Calculated properties

r²SCAN predicts that Sc4Bi2O [I4/mmm] (remark: doubtful: it relaxed to a cell whose proportions differ from the given one's by over 8%) has a lowest zone-center optical phonon frequency (negative if imaginary) of 63.24 cm-1.
optB88-vdW gives a neutral vacant Sb site in tetragonal Rh2PdSb [#139] (32-atom cell, μi = μi(pure element)) (remark: doubtful: it includes the strain energy of another functional's geometry) a formation energy E_f of 1.90 eV.
SCAN+rVV10 gives substitutional Te on the Bi site in rhombohedral Sr3Bi2 [#148] (x_Te = 16.7%) a net spin magnetisation per cell of 0.978 μ_B and a maximum atom-resolved spin moment of 0.024 μ_B.
r²SCAN predicts that substitutional Si on the C site in hexagonal ZrTiCSe [#186] (site fraction 1/8) has a D(E) averaged from about 0.4 eV below to about 0.4 eV above EF of 0.315 states/eV per atom.
r²SCAN gives a neutral As interstitial in orthorhombic Ga3Al3As2Sb4 [#25] (24-atom cell, μi = μi(pure element)) (remark: doubtful) a formation energy E_f of 2.45 eV.
r²SCAN predicts that the (100) surface of TiNiGe2 [P4/nmm] (11.0 Å film) has a nearest-neighbor distance averaged over all atoms of 2.460 Å, a film thickness measured between the outermost atomic centers of 9.607 Å and a smallest interatomic separation of 2.256 Å.
LDA gives the (110) tetragonal Al2GeSe surface [#122] (t_film = 4.1 Å) an electron affinity of 4.07 eV.
HSE06 gives the (001) surface of Ca4FeO5 [I4/m] (9.4 Å film) an E_vac − E_VBM of 3.29 eV.
DD-r2SCANH gives substitutional Sn on the As site in orthorhombic ordered GaP0.5As0.25Sb0.25 [#17] (site fraction 1/4) a calculated highest occupied to lowest unoccupied eigenvalue gap of 0.000 eV.
r²SCAN gives hexagonal ScRuSi [#189] an optical reflectance for 589 nm light of 49.57 %, an index of refraction at 589 nm of 3.518, a k at 589 nm of 2.737, an index of refraction at 193 nm of 1.707 and a k at 193 nm of 2.187.
r²SCAN predicts that substitutional Ge on the Ga site in hexagonal Ti4AuGaC2 [#187] (site fraction 1/4) has an a of 3.066 Å, a c of 13.44 Å, a mean dopant-site bond length (CN = 12) of 2.928 Å and a volume change per atom of -0.319 %.
HSE06 gives a (001)-oriented film of AuIn (thickness t ≈ 13 Å) a calculated band gap of 0.00 eV.
HSE06 predicts that the (010) monoclinic PbCuF4 surface [#12] (t_film = 11.5 Å) has a calculated band gap of 3.17 eV.
PBEsol+DMFT predicts that hexagonal MnNi3 [#194] has a largest local d moment surviving at long times in the paramagnet of 3.467 μ_B and a largest instantaneous d-electron local moment of 3.643 μ_B.
r2SCAN+D3(BJ)-ATM+SOC predicts that a neutral Sb interstitial in triclinic In3Ga3P4Sb2 [#1] (36-atom cell, μi = μi(pure element)) (remark: doubtful: it includes the strain energy of another functional's geometry) has a formation energy E_f of 1.90 eV.
HSE06 gives the (100) monoclinic ordered Mg0.4Cd0.6Te surface [#5] (t_film = 20.4 Å) a calculated minimum direct band gap of 1.731 eV. As measured, Mg0.4Cd0.6Te (alloy, F-43m) has a band gap of 2.35 eV (film, 5 K).
SevenNet-0 (machine-learned potential) gives substitutional Cr on the Mn site in tetragonal SrMnP [#129] (site fraction 1/8) a substitution energy E_sub of 0.26 eV.
LDA gives V4ZnAlC2 [Amm2] a D(E) averaged from about 0.4 eV below to about 0.4 eV above EF of 0.586 states/eV per atom.
optB86b-vdW predicts that trigonal SrZn2P2 [#164] has a calculated band gap of 0.78 eV. Experiment gives SrZn2P2 (P-3m1) a band gap of 1.7 eV (powder, diffuse reflectance).
PBEsol predicts that the (001) orthorhombic TaVB3 surface [#63] (t_film = 9.1 Å) has an electron work function of 4.67 eV.
r²SCAN gives the (110) tetragonal CoPt3 surface [#123] (t_film = 7.7 Å) an electron work function of 5.31 eV.
r²SCAN predicts that the (110) tetragonal TiPtAu surface [#107] (t_film = 4.7 Å) has a nearest-neighbor distance averaged over all atoms of 2.552 Å, a film thickness measured between the outermost atomic centers of 2.643 Å and a smallest interatomic separation of 2.464 Å.
SG4 predicts that substitutional Pb on the Mo site in A15 Mo3Al (site fraction 1/24) (remark: doubtful: it includes the strain energy of another functional's geometry) has a substitution energy E_sub of 3.67 eV.
PBEsol gives the (110) alpha-Co2Si surface (t_film = 4.4 Å) a surface energy per unit area of 2.83 J/m2.
PBEsol gives monoclinic LaY2BiTe2 [#12] a compression modulus of 63 GPa.
r²SCAN gives a neutral N interstitial in hexagonal Y4ZnN3 [#194] (48-atom cell, μi = μi(pure element)) a formation energy E_f of -1.17 eV.
PBEsol predicts that the (001) monoclinic HfO2 surface [#12] (t_film = 8.1 Å) has a surface energy per unit area of 1.44 J/m2.
r²SCAN predicts that the (100) orthorhombic Ga3NAsSb surface [#44] (t_film = 5.6 Å) has an E_vac − E_VBM of 4.69 eV.
r²SCAN predicts that a neutral vacant Se site (site 1 of 3) in rhombohedral La8As3Se5 [#166] (32-atom cell, μi = μi(pure element)) has a formation energy E_f of 5.16 eV.
r2SCAN+D3(BJ) predicts that a sheet of NbMoS3Se [Pm] (2 layers) has a nearest-neighbor distance averaged over all atoms of 2.442 Å, a thickness t measured between outermost atomic centres of 9.360 Å and a mean interlayer spacing ⟨d⟩ of 6.114 Å.
HISS+SOC gives a (010) film of Ca2PdAu (about 9 Å thick (on the ordered crystal's own axes), with Cu for the outermost Au) a calculated band gap of 0.00 eV.
r²SCAN predicts that the (110) surface of Sc2IrAl [P4/mmm] (9.3 Å film) has a nearest-neighbor distance averaged over all atoms of 2.769 Å, a film thickness measured between the outermost atomic centers of 7.170 Å and a smallest interatomic separation of 2.644 Å.